{"compound": "PbCdSe2", "space_group": "P3m1", "system": "at 2 GPa", "method": "HSE06@PBE", "calculated band gap [eV]": 1.33}
{"compound": "ordered Mg0.75Zn0.25Se", "space_group": "Cmmm", "method": "DFT-r2SCAN", "formation enthalpy [eV atom⁻¹]": -1.21}
{"compound": "YScAlN3", "space_group": "Amm2", "system": "at 8 GPa", "method": "DFT-PBEsol", "calculated smallest direct gap [eV]": 0.395}
{"compound": "BaLu2Ti", "space_group": "P-6m2", "method": "PET-MAD-S 1.6 (machine-learned potential)", "remark": "without LO-TO splitting", "top zone-centre optical mode [1/cm]": 215}
{"compound": "Cd3Hg3SeTe5", "space_group": "Cm", "system": "+1% uniaxial strain along [100]", "method": "Stillinger-Weber (force field)", "average volume per atom [Å³/atom]": 33.0}
{"compound": "Co3Ag3Sn2", "space_group": "R3m", "system": "ferromagnetic (10-10) sheets with alternating magnetization", "method": "DFT-PBE", "mass density [g cm⁻³]": 9.397, "average nearest-neighbor distance [Å]": 2.620}
{"compound": "Ca4PTaS8", "space_group": "C2/m", "method": "SevenNet-l3i5 (machine-learned potential)", "average volume per atom [Å³/atom]": 22.5}
{"compound": "SnSeTe", "system": "sheet, on the lattice of MoSeTe", "method": "DFT-HSE06", "remark": "doubtful: this k-mesh is coarse for a metal", "WF [eV]": 5.73}
{"compound": "PtTe2", "system": "sheet, +1.5% uniaxial strain along a shortest lattice vector", "method": "DFT-PBE", "hole effective mass m_h* harmonically averaged over directions [m₀]": 0.505, "E_strain [meV per atom]": 1.757, "uniaxial stress (tension positive) [N/m]": 0.876}
{"compound": "bismuth selenide (Bi2Se3)", "system": "2D slab", "method": "DFT-PBEsol", "unit-cell parameter a [Å]": 4.107, "average nearest-neighbor distance [Å]": 2.885, "height difference Δz between the highest and lowest atoms [Å]": 6.986}
{"compound": "Mg3Zn2O5", "space_group": "R-3m", "system": "at 4 GPa", "method": "rigid-ion Morse (force field)", "average volume per atom [Å³/atom]": 9.1}
{"compound": "silver tantalate (AgTaO3)", "space_group": "R-3c", "lab value": "AgTaO3 (R3c): volume = 12.10 Å³/atom (diffraction)", "method": "DFT-PBEsol", "average volume per atom [Å³/atom]": 12.0}
{"compound": "ordered Ge0.4Si0.6", "space_group": "Cm", "system": "at 1 GPa", "method": "MACE-MPA-0 (machine-learned potential)", "average volume per atom [Å³/atom]": 21.2}
{"compound": "α-titanium", "space_group": "P63/mmc", "lab value": "volume = 17.64 Å³/atom (diffraction)", "method": "EAM (force field)", "average volume per atom [Å³/atom]": 17.9}
{"compound": "cubic lanthanum aluminate", "lab value": "La2Al2O6 (R-3c): formation enthalpy = -3588 kJ/mol (298 K)", "method": "optB88-vdW", "formation enthalpy [eV atom⁻¹]": -3.67}
{"compound": "ZrVSiGe", "space_group": "Pmm2", "system": "at 10 GPa", "method": "DFT-PBEsol", "unit-cell parameter a [Å]": 3.554, "lattice parameter b [Å]": 7.180, "c-axis length [Å]": 4.705, "mass density [g cm⁻³]": 6.719, "average nearest-neighbor distance [Å]": 2.515}
{"compound": "tetragonal SnTiO3", "space_group": "P4mm", "method": "PBE+U", "average volume per atom [Å³/atom]": 13.9}
{"compound": "rock-salt aluminum antimonide", "lab value": "AlSb (zincblende, F-43m): bulk modulus = 58 GPa", "method": "revPBE+D3(BJ)", "compression modulus [GPa]": 73}
{"compound": "Hf2ZrGeO8", "space_group": "Pmm2", "method": "HSEsol", "calculated band gap [eV]": 2.43}
{"compound": "NaBe3CoF9", "space_group": "Cc", "method": "PBE+U", "total magnetic moment per atom [μB/atom]": 0.21}
{"compound": "ordered PbZr0.5Ti0.5O3", "space_group": "P4/mmm", "method": "r²SCAN+rVV10", "average volume per atom [Å³/atom]": 13.2}
{"compound": "Sn2BiTaO6", "space_group": "R-3", "method": "DFT-PBEsol", "lowest zone-centre optic mode frequency (negative when imaginary) [1/cm]": 46.70}
{"compound": "ZrSn2N4", "space_group": "R3m", "method": "DFT-PBEsol", "remark": "doubtful", "static dielectric constant κ": 24.2}
{"compound": "ordered Ba0.5Sr0.5WO4", "space_group": "I-4", "method": "DFT (LDA)", "stiffness matrix element C33 [GPa]": 99.92, "stiffness matrix element C44 [GPa]": 31.97, "Poisson's ratio ν_H in the Hill approximation": 0.328, "polycrystalline P-wave velocity [km/s]": 4.210, "polycrystalline shear wave velocity [km/s]": 2.129, "elastic Debye temperature θ_D [K]": 289.0}
{"compound": "Cr2Si", "space_group": "P-3m1", "system": "(11-20) in-plane biaxial strain of -1.6%", "method": "DFT-PBE", "remark": "doubtful", "calculated band gap [eV]": 0.00}
{"compound": "MgCrO2", "space_group": "P4/mmm", "method": "DFT-PBEsol", "remark": "not the ground state", "lowest zone-centre optic mode frequency (negative when imaginary) [1/cm]": 69.98}
{"compound": "Cu2IrGa", "space_group": "Fm-3m", "system": "on the lattice of Cu2CoGa", "method": "DFT-PBEsol", "density of states within about 0.2 eV of the Fermi energy [states/eV per atom]": 0.405, "average band velocity magnitude at E_F [10⁵ m/s]": 7.302}
{"compound": "L21 ScNi2In", "method": "DFT-PBE", "mass density [g cm⁻³]": 7.412, "average nearest-neighbor distance [Å]": 2.722, "unit-cell parameter a [Å]": 6.286, "mean distance d_avg of the 8 nearest atoms from the Ni site [Å]": 2.722}
{"compound": "Ge2BiGaS5", "space_group": "P3m1", "method": "GW (G0W0 from PBE)", "calculated smallest direct gap [eV]": 0.769}
{"compound": "HfTiMoN3", "space_group": "P3m1", "method": "PBE+SOC", "calculated band gap [eV]": 0.00}
{"compound": "WTi3C4", "space_group": "R-3m", "system": "+2% (0001) biaxial strain, out-of-plane dimension fixed", "method": "GFN1-xTB (tight binding)", "E_strain [meV per atom]": 15.11, "average in-plane stress (σ_xx + σ_yy)/2 (tensile > 0) [GPa]": 11.94}
{"compound": "NaCl-type gallium telluride", "lab value": "GaTe (monoclinic, C2/m): density = 5.44 g/cm³", "method": "PBE+D3(BJ)", "mass density [g cm⁻³]": 6.694, "average nearest-neighbor distance [Å]": 2.903, "unit-cell parameter a [Å]": 5.807, "shortest Ga–X distance (X any atom) [Å]": 2.903}